DFT results

Calculations on orthorhombic In4Li2Nd3 in Amm2, No. 38 with DFT-r2SCAN yield a ρ_calc of 6.34 g/cc, an E_hull (compound itself excluded from the hull) of -14 meV atom⁻¹ and a density of states at the Fermi energy of 0.54 per eV per atom.
With HSE06+D3, we obtain for hexagonal BCl3 in P63/m, No. 176 a net magnetic moment μ of 0.00 μB/atom.
Calculations on LiCrS2 in P-3m1 with DFT-HSE06 yield a calculated minimum direct energy gap of 2.77 eV.
With DFT-r2SCAN, we obtain for tetragonal Fe2ScSi2 in I4/mmm, No. 139 a net magnetic moment μ of 0.97 μB/atom.
When TiIr (P4/mmm) is measured, the volume is 15.21 Å³/atom (diffraction). With DFT-r2SCAN, we obtain for TiIr in P4/mmm a V/N of 14.9 A^3/atom.
When Ag0.5Au0.5 (alloy, Fm-3m) is measured, the formation enthalpy is -0.95 kcal/mol (solid solution). Calculations on rhombohedral AgAu in R-3m, No. 166 with DFT-r2SCAN yield an enthalpy of formation of -0.06 eV atom⁻¹.
With diffusion Monte Carlo on cohesion (with LDA's fixed nodes), we obtain for monoclinic Al2O7Si2 in C2/c, No. 15 a cohesive energy E_coh from diffusion quantum Monte Carlo of 6.49 eV atom⁻¹.
Calculations on monoclinic AsCd2P3Si2 in C2, No. 5 with DFT-r2SCAN yield an enthalpy of formation of -0.27 eV atom⁻¹.
With DFT-r2SCAN, we obtain for triclinic B4O11Sc2Sr2 in P-1, No. 2 an enthalpy of formation of -3.17 eV atom⁻¹.
Calculations on distorted antiperovskite AsCa3N with G0W0 with spin-orbit coupling yield a calculated band gap Eg of 2.07 eV.
Calculations on orthorhombic Cu2I3Rb in Cmcm, No. 63 with r2SCAN+rVV10 yield a ρ_calc of 4.97 g/cc, an E_hull (compound itself excluded from the hull) of 11 meV atom⁻¹ and a cohesive energy of 2.93 eV atom⁻¹.
Calculations on monoclinic LaSb3Te6 in P21/m, No. 11 with r2SCAN+rVV10 yield a net magnetic moment μ of 0.00 μB/atom.